Calculated properties

- NbW7 [P4/mmm], +3.6% uniaxial strain along [110]: r2SCAN+SOC volume 16.4 Å³/atom
- Ga2Al4As5P [P3m1]: HSE volume 22.4 Å³/atom
- BeCuGaSe3 [Cc], -0.5% biaxial strain in the (001) plane: GGA-PBEsol volume 19.7 Å³/atom
- Y3Ru4Sb [R-3m]: SevenNet-0 (machine-learned potential) volume 18.9 Å³/atom
- Ag2ZnSnS4 [Ama2]: r²SCAN volume 23.0 Å³/atom
- ordered InSn0.5Ge0.5Te2 [P-1], P2/m order: GGA-PBEsol volume 28.8 Å³/atom
- PdHgCu3 [C2/c]: GGA-PBEsol volume 13.7 Å³/atom
- D022 TiAl3: GGA-PBEsol volume 15.6 Å³/atom
- Bi3S3Se2 [I4/mmm]: r2SCAN+D3(BJ) (remark: doubtful: this method may have relaxed the cell to another structure than the given one) volume 26.0 Å³/atom
- Ba5Cd [C2/m]: GGA-PBEsol volume 50.2 Å³/atom
- AlNb2Mo [Immm]: r²SCAN volume 16.8 Å³/atom
- Ti3Co2Cu2 [I4/mmm], at 9 GPa: MACE-MPA-0 (machine-learned potential) volume 13.0 Å³/atom
- PuAl3 [Pm-3m]: MACE-MPA-0 (machine-learned potential) (remark: not the ground state) volume 19.5 Å³/atom
- ordered GeS1.5Se0.5 [Cm]: rVV10 volume 26.9 Å³/atom
- EuNiSn3 [I4mm], -0.8% biaxial strain in the (001) plane: GGA-PBEsol volume 23.0 Å³/atom
- MoCr2C [Cmcm], +1.5% uniaxial strain along [100]: GGA-PBEsol volume 10.4 Å³/atom
- ordered ZnGa0.5Al0.5 [C2/m], +2.4% biaxial strain in the (001) plane: PET-MAD-S 1.6 (machine-learned potential) volume 15.8 Å³/atom
- ordered Ca4Mg2.5Zn0.5 [Cmmm], at 2 GPa: r²SCAN volume 30.1 Å³/atom
- CaCoZn3 [Pm-3m]: r²SCAN volume 18.8 Å³/atom
- ordered Ba2.5Sr0.5LaIn4 [I4/mmm], +2% biaxial strain in the (100) plane: HSE volume 37.4 Å³/atom
- CuAgN2C2O2 [P-1], P-1 order with 0% unlike pairs: rev-vdW-DF2 volume 12.0 Å³/atom
- Ga4As3Bi [P-43m]: r²SCAN volume 24.9 Å³/atom
- ordered NbW0.2Mo0.8 [P4/mmm]: vdW-DF volume 17.4 Å³/atom
- Be8HfTa3 [Fmmm]: PET-MAD-S 1.6 (machine-learned potential) volume 11.6 Å³/atom
- BaMg2LaMn [P4/mmm]: SevenNet-l3i5 (machine-learned potential) volume 30.1 Å³/atom
- Ti6C3S2 [C2/m]: r²SCAN volume 13.2 Å³/atom
- Hf2NbGa2 [P4/mbm]: HSEsol volume 18.0 Å³/atom
- CrCoPt6 [P4mm]: MACE-MPA-0 (machine-learned potential) volume 14.9 Å³/atom
- V2TeSe6 [P-31m]: rev-vdW-DF2 volume 22.5 Å³/atom
- Bi2Te3 [R-3m], at 1 GPa: PET-OMAD-S (machine-learned potential) volume 31.4 Å³/atom; vs lab value: Bi2Te3 (R-3m) at ambient pressure: volume = 33.95 Å³/atom (diffraction)
- Hf4MnFe3 [P4/mmm], at 4 GPa: PET-OMat-S (machine-learned potential) volume 15.1 Å³/atom
- Sc3TiC2 [P6_3/mmc], at 6 GPa: GGA-PBEsol volume 15.0 Å³/atom